Formula; Space group; Case; Method; Remark; Volume per atom [Å³ per atom]; experiment
Cd2AsI; P3m1; -; PET-OMat-S+D3(BJ) (machine-learned potential); -; 33.2; -
HfTi2VSi4; Pmm2; at 2 GPa; PBEsol; -; 14.6; -
Ni6BSn2; P-62m; -; MACE-MPA-0 (machine-learned potential); -; 12.6; -
DySnPBr; R3m; -; rVV10; -; 29.0; -
InTe; Fm-3m; at 0.5 GPa; r2SCAN; -; 29.9; InTe (Fm-3m) at ambient pressure: volume = 29.22 Å³/atom (diffraction)
CuO4I; I-42m; -; PBE+D3(BJ); -; 14.2; -
ZrSnO4; Cmmm; -3% (010) biaxial strain; PBEsol; -; 11.9; -
LiBiO2; R-3m; -; BLYP; -; 14.5; LiBiO2 (Ibam): volume = 14.51 Å³/atom (diffraction)
FePt; Pm-3m; -; MACE-MPA-0 (machine-learned potential); not the ground state; 14.5; FePt (P4/mmm): volume = 13.70 Å³/atom (diffraction)
ZrN; P6_3/mmc; -4.5% (0001) biaxial strain; WC; -; 11.2; unstrained ZrN (Fm-3m): volume = 11.99 Å³/atom (diffraction)
HfTi3N4; P4/mmm; -0.5% (001) biaxial strain; GFN1-xTB (tight binding); -; 9.4; -
MnCoSn4; I422; -; MACE-MPA-0 (machine-learned potential); -; 19.5; -
TiReSe3Te; P3m1; at p = 6 GPa; r2SCAN+D3(BJ); -; 20.4; -
Ni2GeSi; Pmc2_1; -1.5% (001) biaxial strain; PBEsol; -; 12.3; -
Zr4Sb5P3; Pm; -; PET-OMat-S (machine-learned potential); -; 22.0; -
PbSi5C5Sn; Cm; -; PET-OMat-S (machine-learned potential); -; 13.6; -
CsAlMo2O8; P-3m1; -; SevenNet-l3i5 (machine-learned potential); -; 19.5; volume = 17.87 Å³/atom (diffraction)
Hf2Nb2CN3; I4/mmm; at 10 GPa; MACE-MPA-0 (machine-learned potential); -; 11.1; -
HfSSe; C2/m; -; PET-MAD-S 1.6+D3(BJ) (machine-learned potential); -; 23.9; -
MgMnTi2O6; R3; -; PBE; -; 10.7; -
C15 CaAl2; -; -; PET-OMAD-S (machine-learned potential); -; 20.9; volume = 21.49 Å³/atom (diffraction)
TiMoS3Se; P3m1; -0.5% uniaxial strain along [11-20]; LDA; -; 18.0; -
CaPbTe2; P4/mmm; +2.4% (001) biaxial strain; PET-MAD-S 1.6 (machine-learned potential); -; 35.2; -
face-centered cubic Pt; -; -; GFN1-xTB (tight binding); -; 17.3; volume = 15.08 Å³/atom (diffraction)
TiSi3C4; P-4m2; -; MACE-MPA-0 (machine-learned potential); -; 11.2; -
SnHfO4; Cmmm; -; PBEsol; -; 12.3; -
BaCrO2; P4/mmm; -3% (001) biaxial strain; PBE; -; 15.2; -
FePd; P-6m2; -; revTPSS; -; 13.3; -
Zr2NbV2Re; C2/m; -1.5% biaxial strain in the (010) plane; PBE; -; 17.6; -
InBSb2; R3m; -; PET-MAD-S 1.6 (machine-learned potential); -; 25.6; -
RuCo3Si8; R-3m; at p = 2.5 GPa; PBE; -; 13.2; -
MnFeCo6; Fm-3m; -; PET-OMat-S (machine-learned potential); -; 11.0; -